Computed values

[DFT (r2SCAN)] Rb2LiAlF6 (Fm-3m): shear modulus = 18 GPa, elastic modulus = 48 GPa
[r²SCAN+rVV10] hexagonal LaCl3, NSP calculation: volume per atom = 26.3 Å³/atom
[r²SCAN+rVV10] Al6Ge5 (R-3c, rhombohedral): crystal density = 3.97 g/cm³, formation energy ΔEcp relative to the most competing phases = 47 meV atom⁻¹, E_coh = 3.84 eV/atom
[DFT (r2SCAN)] Sr2NbO4 (I4/mmm), (211) surface: surface energy γ = 0.98 J m⁻²
[AFQMC on the volume (with the RPA's size correction)] YAlCO (P63mc): bulk modulus from auxiliary-field quantum Monte Carlo = 165 GPa, AFQMC equilibrium volume = 13.39 Å³/atom, volume correction ΔV/V from AFQMC = 0.1 %
[HSE06, with r²SCAN's spin-orbit correction and a shift set by hand] ZnAlSbTe (Pmn21, orthorhombic), light: 520, lifetime: 1, gap: HSE06, bands: semilocal, shift: 0.18 (remark: with an input set by hand): calculated absorber band gap in the cell = 2.16 eV
[DFT (r2SCAN)] Ti6Ge5 (Ibam, orthorhombic), (010) slab: surface energy γ = 1.59 J m⁻²
[r²SCAN+rVV10] CoSbS (P213, cubic): volume per atom = 16.3 Å³/atom; vs lab value: CoSbS (Pmn21): volume = 17.15 Å³/atom (diffraction)
[hybrid DFT (HSE06)] suanite (Mg2B2O5): calculated minimum direct energy gap = 7.24 eV
[r²SCAN+rVV10] BaTeO3 (P21/m): magnetization M = 0.00 μ_B/atom
[r²SCAN+rVV10] RbBiS2 (R-3m, rhombohedral), (10-11) slab: surface energy γ = 0.42 J m⁻²
[hybrid DFT (HSE06)] Sr3GeN3 (R-3, rhombohedral): calculated minimum direct energy gap = 1.17 eV
[DFT (r2SCAN)] ZrWTc2 (Fm-3m, cubic), (100) slab: E_vac − EF = 3.52 eV
[DFT (r2SCAN)] W2FeB2 (P4/mbm): r2SCAN saturation magnetization μ_0M_s = 0.00 T
[derived from the RPA on formation and cohesion (on r²SCAN's orbitals)] cubic double perovskite Ba2MgWO6: ΔEf per O atom (RPA) = -5.00 eV
[r²SCAN+rVV10] orthorhombic ZnSnN2 (Pna21, orthorhombic), (210) slab (remark: may be polar): surface energy γ = 1.91 J m⁻²